Simulation summary

formula & space group & system & functional & remark & electron affinity [eV] & expt. \\
\hline
MgCdZnO3 & P3m1 & (11-20) surface, 4.7 Å film & DFT (LDA) & - & 4.73 & - \\
monoclinic Mg$_3$Zn$_3$SSe$_5$ (010) & Cm & 18.5 Å thick film & DFT-PBE & - & 4.01 & - \\
monoclinic AlB$_2$N$_3$ (010) & Cm & 4.0 Å thick film & HSE06@PBE & - & 3.76 & - \\
CuPt-ordered In$_2$PAs (11$\bar{2}$0) & - & 6.3 Å thick film & PBE+D4 & - & 4.53 & - \\
Ge2CO2 & I-4m2 & sheet, 5 layers & PBE0@PBE & - & 5.10 & - \\
tetragonal Li$_3$PSe$_4$ (100) & I$\bar{4}$2m & 14.9 Å thick film & TPSS & - & 3.94 & - \\
Al$_2$TeSe & - & atomically thin sheet & DFT-r2SCAN & doubtful & 3.55 & - \\
rhombohedral LaAlO$_3$ (11$\bar{2}$0) & - & 10.8 Å thick film & DFT-PBE & - & 2.37 & - \\
monoclinic NaLi$_2$Sc$_3$N$_3$Cl$_3$ (010) & Cm & 10.0 Å thick film & DFT-r2SCAN & - & 1.94 & - \\
triclinic SbAsP$_2$ & P1 & atomically thin sheet, 2L & PBE+D3(BJ) & doubtful & 3.59 & - \\
theta-Al$_2$O$_3$ (001) & - & 5.5 Å thick film & DFT-PBE & - & 3.55 & Al2O3 (phase not stated): electron affinity 1.92 eV \\
brookite (TiO$_2$) & - & (010) face, 13.9 Å thick film & DFT (LDA) & - & 5.78 & TiO2 (phase not stated): electron affinity 3.9 eV \\
tetragonal LiBeP (100) & P4/nmm & 9.0 Å thick film & PBE+D3(BJ) & - & 3.11 & - \\
tetragonal SnSiO$_4$ (100) & P$\bar{4}$2$_1$m & 6.8 Å thick film & HSE06@PBE & - & 5.35 & - \\
monoclinic HfZrS$_6$ & Pm & atomically thin sheet, 2L & DFT-PBE & doubtful & 5.12 & - \\
trigonal ZrSSe & P3m1 & atomically thin sheet, 3L & vdW-DF-C09 & doubtful & 5.17 & - \\
2H-SiGe (11$\bar{2}$0) & - & H-capped slab of thickness 3.9 Å & DFT-PBEsol & - & 2.62 & - \\
3R-MoSe$_2$ & - & atomically thin sheet, 2L & DFT (LDA) & doubtful & 4.19 & - \\
tetragonal CsLiBr$_2$ (100) & P4/nmm & 13.1 Å thick film & PBE+D3 & - & 1.83 & - \\
β-Ga2O3 & C2/m & (100) surface, 17.9 Å film & DFT-PBE & - & 4.73 & electron affinity 4 eV (single crystal, (100) face, photoemission spectroscopy) \\
orthorhombic Ta$_2$O$_5$ (010) & Pmmn & 13.1 Å thick film & optB86b-vdW & - & 4.79 & Ta2O5 (phase not stated): electron affinity 3.2 eV \\
rhombohedral BiSbTe$_3$ & R3m & atomically thin sheet, 2L & HSE06@PBE & doubtful & 4.23 & - \\
rhombohedral InSe & - & atomically thin sheet, 1L nanosheet & DFT (LDA) & - & 4.75 & InSe (layered, R3m): electron affinity 4.45 eV (few layers) \\
Mg$_4$I$_3$Br$_5$ & - & atomically thin sheet & PBE+D3(BJ) & - & 2.28 & - \\
monoclinic CsGeBr$_2$Cl (010) & Cm & 8.0 Å thick film & PBE+D3(BJ) & - & 3.23 & - \\
Si$_3$H & - & atomically thin sheet, F substitution at the outermost H sites & DFT-PBEsol & - & 5.74 & - \\
trigonal ScGe$_2$SbS$_5$ & P3m1 & atomically thin sheet, 2L & rev-vdW-DF2 & doubtful & 6.61 & - \\
ZrGeO4 & I41/a & (001) surface, 5.3 Å film & WC & - & 3.55 & - \\
Sn2CSi & P3m1 & (11-20) surface, 3.9 Å film & DFT-PBE & - & 4.13 & - \\
rutile-type ZrO$_2$ (100) & - & 9.7 Å thick film & DFT-HSE06 & - & 2.96 & ZrO2 (phase not stated): electron affinity 2.5 eV \\
GeSiO4 & I41md & (110) surface, 4.3 Å film & DFT-PBEsol & - & 5.47 & - \\
HfZrSnSe6 & - & neutral Hf-on-Zr antisite in a sheet, 36-atom cell & HSE06@PBE & - & 5.27 & - \\